First-principles data

formula  symmetry  system  measured  theory  remark  result
CaPdRuGe2  I-4m2  -  -  OFR2  doubtful: it includes the strain energy of another functional's geometry  formation energy per atom -0.63 eV atom⁻¹
NbMoC2  No. 189  -  -  HSE06  doubtful: it includes the strain energy of another functional's geometry  formation energy per atom -0.18 eV atom⁻¹
Ti3NbRu2  P4/mmm  -  -  PBEsol  -  D(E) averaged from about 0.2 eV below to about 0.2 eV above E_F 0.638 states/eV per atom; G_Hill 85.88 GPa; VRH Young's modulus 224.6 GPa; elastic stiffness constant C11 358.4 GPa; elastic stiffness constant C12 131.7 GPa; elastic stiffness constant C13 126.5 GPa
Al6MoO12  No. 148  -  -  HSE06  -  volume per atom 9.0 Å3/atom
TiSi3VC5  No. 156  -  -  LDA  doubtful: it includes the strain energy of another functional's geometry  formation energy per atom -0.08 eV atom⁻¹
Rb2MgGeS4  No. 121  -  -  B1WC  -  volume per atom 25.0 Å3/atom
Co2Cu4Al  No. 12  -  -  PET-OMat-S (machine-learned potential)  -  G_Hill 56.90 GPa; VRH Young's modulus 151.1 GPa; ν_VRH 0.327; v_L (polycrystal) 5.248 km s⁻¹; aggregate shear-wave velocity V_S 2.658 km s⁻¹; Debye temperature derived from elastic moduli 390.2 K
LaAuSeSO8  No. 156  -  -  r2SCAN  -  volume per atom 16.0 Å3/atom
Ag6CdIn  P4/mmm  -  -  r2SCAN  -  density 10.00 g/cc; mean nearest-neighbour distance 2.941 Å; lattice constant a 4.164 Å; length of lattice vector c 8.369 Å; average of the 12 shortest interatomic distances from the In site 2.958 Å
CrRh4  No. 87  -  -  EV93  -  net magnetic moment μ 0.33 μB/atom
Ge4Sn2S3Te3  P3m1  -  -  PET-MAD-S 1.6 (machine-learned potential)  -  volume per atom 26.3 Å3/atom
ZrHfSnS6  P3m1  -  -  rev-vdW-DF2  -  elastic stiffness constant C33 36.02 GPa; elastic stiffness constant C44 10.25 GPa; ν_VRH 0.226; orientationally averaged effective hole mass (harmonic average) 0.759 m_e
SrCu2O2  I41/amd  +2.25% uniaxial strain along [110]  -  PBEsol  -  orientationally averaged effective hole mass (harmonic average) 0.712 m_e; E_strain 1.178 meV atom⁻¹; uniaxial tensile stress (negative in compression) 1.283 GPa
WPt4Cu3  No. 139  -  -  PBEsol  -  formation energy per atom -0.19 eV atom⁻¹
Ga4SiC4  P63mc  -  -  GLLB-SC  -  electron effective mass m* 0.29 m_e
Pd2Cu3In2  No. 12  in the unit cell of Pd2Au3In2  -  MACE-MPA-0 (machine-learned potential)  -  incompressibility 33 GPa
SbAl6P7  No. 160  -  -  r2SCAN  -  density 2.736 g/cc; mean nearest-neighbour distance 2.385 Å; lattice constant a 3.877 Å; length of lattice vector c 70.00 Å; average of the 4 shortest interatomic distances from the Sb site 2.738 Å
MgGa2SnN4  No. 25  -  -  r2SCAN0  -  computed direct band gap 3.011 eV
C10H14O4Pt  P-1  -  -  HSE06+D3  -  computed band gap 3.62 eV
Co2Pt2PdNi  No. 99  ε_biax = -0.75% in the (001) plane  -  MACE-MPA-0 (machine-learned potential)  -  volume per atom 13.4 Å3/atom
NbMoTi4Si2C8  No. 6  -  -  HSE06  -  D(E) averaged from about 0.4 eV below to about 0.4 eV above E_F 0.199 states/eV per atom
FeTlO3  R-3  -  -  r2SCAN  -  net magnetic moment μ 0.00 μB/atom
CaSnC2O6  No. 148  (0001) biaxial strain, ε_∥ = +3%, ε_⊥ = 0  -  LDA  -  electron effective mass m* 1.15 m_e
Au6PbBi  No. 25  in the unit cell of Au6GaBi  -  MS0  -  computed band gap 0.00 eV
W3Se2Te4  No. 187  (0001) biaxial strain, ε_∥ = +2%, ε_⊥ = 0  -  rev-vdW-DF2  -  E_strain 10.06 meV atom⁻¹; mean in-plane stress (negative in compression) 3.203 GPa
ZrNbTa2Ge2  No. 99  -  -  HSE06  -  computed band gap 0.00 eV
SnCu3O4  Amm2  -  -  HSE06  -  computed band gap 0.00 eV
rhombohedral double perovskite Ba2BiTaO6  -  -  Ba2BiTaO6 (R-3): band gap 3.2 eV (film, 40 nm, optical absorption)  LDA  -  computed direct band gap 2.378 eV
Al2B2NAs3  Amm2  on the lattice of Ga2B2NAs3  -  rSCAN  -  D(E) averaged from about 0.2 eV below to about 0.2 eV above E_F 0.121 states/eV per atom
Zr8Ni  I4/mmm  -  -  r2SCAN  -  computed band gap 0.00 eV
Li3GaN2  No. 206  ε_biax = -1% in the (110) plane  -  r2SCAN  -  lowest zone-centre optic mode frequency (negative when imaginary) 153.5 cm⁻¹; orientationally averaged electronic relative permittivity ε_r,∞ 4.714; n_∞ (orientational average) 2.171
CaPdGa2Ge  No. 107  -  -  SevenNet-0 (machine-learned potential)  without LO-TO splitting  highest Γ-point phonon frequency 189 cm⁻¹